First-principles data

| Formula | Symmetry | Case | Theory | Remark | Volume [Å^3/atom] | experiment |
|---|---|---|---|---|---|---|
| zinc aluminate spinel | - | +1.2% (001) biaxial strain | r²SCAN | - | 9.5 | unstrained ZnAl2O4 (Fd-3m): volume = 9.44 Å³/atom (diffraction) |
| Rh₃Ir₃HfAs₄ | No. 38 | -2% (100) biaxial strain | rev-vdW-DF2 | - | 15.6 | - |
| ZnHgCd₃Se₅ | No. 9 | - | r²SCAN | - | 27.6 | - |
| TiAl₂CaO₆ | No. 155 | - | rigid-ion Morse (force field) | - | 10.0 | - |
| VTiGe₂Si₂ | No. 5 | - | optB88-vdW | - | 14.9 | - |
| In₆P₃As₂Sb | No. 115 | - | PET-OMAD-S (machine-learned potential) | - | 27.7 | - |
| LaBa₂SbO₆ | No. 148 | +2% (0001) biaxial strain | PBE | - | 16.9 | - |
| tin monoxide (SnO) | No. 36 | - | MACE-MPA-0+D3(BJ) (machine-learned potential) | doubtful: it relaxed to a cell whose proportions differ from the given one's by over 8% | 18.1 | volume = 19.88 Å³/atom (diffraction) |
| AlTa₄C₃ MAX phase | - | - | r²SCAN | - | 12.8 | volume = 12.64 Å³/atom (293 K, diffraction) |
| Hg₅S₄Se | No. 160 | external pressure of 6 GPa | PBEsol | - | 24.1 | - |
| phosphorus pentafluoride (PF₅) | No. 194 | - | optB88-vdW | - | 11.6 | - |
| TaTiC₂ | No. 123 | - | revPBE | - | 10.9 | - |
| Ge₂C₃ | No. 160 | external pressure of 4 GPa | LDA | - | 10.3 | - |
| Rb2SnO2 | P212121 | -1% biaxial strain in the (001) plane | PBE | - | 25.4 | unstrained Rb2SnO2 (P212121): volume = 24.10 Å³/atom (diffraction) |
| Al₃GaO₆ | No. 146 | [0001] axis strained uniaxially by +4.5% | PET-OMAD-S (machine-learned potential) | - | 9.1 | - |
| Zr₂CaBaO₆ | No. 6 | - | MACE-MPA-0 (machine-learned potential) | doubtful | 15.2 | - |
| AlInGa₂P₄ | No. 156 | P3m1 ordering, 20% unlike pairs | GFN1-xTB (tight binding) | - | 22.9 | - |
| MoW₃O₁₂ | No. 25 | -2.4% (001) biaxial strain | PBE | - | 14.3 | - |
| tetradymite-type Sb2SeTe2 | R-3m | +1% biaxial strain in the (0001) plane | SevenNet-l3i5+D3(BJ) (machine-learned potential) | - | 29.8 | unstrained Sb2SeTe2 (R-3m): volume = 30.32 Å³/atom (302 K, diffraction) |
| InLi | No. 221 | - | CHGNet 0.3.0 (machine-learned potential) | - | 19.6 | InLi (Fd-3m): volume = 19.53 Å³/atom (diffraction) |
| strontium oxide (SrO) | No. 194 | wurtzite starting geometry | RPBE | - | 21.5 | SrO (Fm-3m): volume = 17.01 Å³/atom (diffraction) |
| In₄SeS₃ | No. 156 | - | revPBE+D3(BJ) | - | 26.4 | - |
| bismuth oxyselenide (Bi₂O₂Se) | No. 139 | +0.8% (001) biaxial strain | PBEsol | - | 18.4 | unstrained Bi2O2Se (I4/mmm): volume = 18.49 Å³/atom (diffraction) |
| Co4GeSi | R-3m | - | PBEsol | - | 12.3 | - |